{"formula": "spinel MgV2O4", "sg": "Fd-3m", "case": "+1% biaxial strain in the (001) plane", "xc": "MACE-MPA-0 (machine-learned potential)", "remark": "not the ground state", "softest optical mode frequency at q = 0 (negative if unstable) [1/cm]": 24.26}
{"formula": "HfPd₂O₆", "sg": "P3̄1m", "xc": "AK13", "remark": "doubtful", "hole eff. mass (directional harmonic avg.) [mₑ]": 1.585}
{"formula": "InGa₂Al₂P₅", "sg": "I4̄m2", "case": "in the InGa₂Al₂As₅ lattice", "xc": "DFT-PBEsol", "computed bandgap [eV]": 0.95}
{"formula": "rock-salt TaC", "sg": "Fm-3m", "case": "-1.5% uniaxial strain along [111]", "xc": "hybrid DFT (HSE06)", "mean atomic volume [Å^3/atom]": 10.9, "expt.": "unstrained TaC (Fm-3m): volume = 11.04 Å³/atom (diffraction)"}
{"formula": "CsAcO₂", "sg": "P6₃/mmc", "xc": "DFT (LDA)", "C13 [GPa]": 36.73, "C33 [GPa]": 94.20, "C44 [GPa]": 13.88, "isotropic Poisson ratio (VRH)": 0.331, "aggregate compressional wave velocity VP [km/s]": 3.728, "shear sound speed (polycrystalline) [km/s]": 1.874}
{"formula": "Ag₂ZnSiO₄", "sg": "I4̄2m", "xc": "MACE-MPA-0 (machine-learned potential)", "mean atomic volume [Å^3/atom]": 13.5, "expt.": "Ag2ZnSiO4 (Pc): volume = 12.98 Å³/atom (diffraction)"}
{"formula": "Rb₂Pt₃Te₄", "sg": "Fmmm", "xc": "DFT (LDA)", "formation energy [eV/atom]": -0.56}
{"formula": "LaY₂In₃", "sg": "P4/mmm", "xc": "PET-OMat-S (machine-learned potential)", "remark": "without LO-TO splitting", "highest phonon wavenumber at q = 0 (without LO–TO splitting) [1/cm]": 141}
{"formula": "V2S3", "sg": "R-3c", "case": "at 4 GPa", "xc": "GAM", "mean atomic volume [Å^3/atom]": 15.3}
{"formula": "Pd₉InSn₂", "sg": "P3̄m1", "xc": "PET-OMat-S (machine-learned potential)", "shear modulus (VRH average) [GPa]": 49.72, "VRH Young's modulus [GPa]": 133.7, "highest Γ-point phonon frequency of the simulation cell [1/cm]": 188.6, "alloy formation enthalpy from the Pm3̄m parent compounds Pd₃Sn and Pd₃In [meV/atom]": -6.110, "isotropic Poisson ratio (VRH)": 0.344, "aggregate compressional wave velocity VP [km/s]": 4.359}
{"formula": "BaSrWMoO₈", "sg": "I4̄", "xc": "DFT (r2SCAN)", "remark": "doubtful", "average electron effective mass [mₑ]": 2.77}
{"formula": "Ta₆NiPt₃", "sg": "Amm2", "xc": "DFT (r2SCAN)", "formation energy [eV/atom]": -0.44}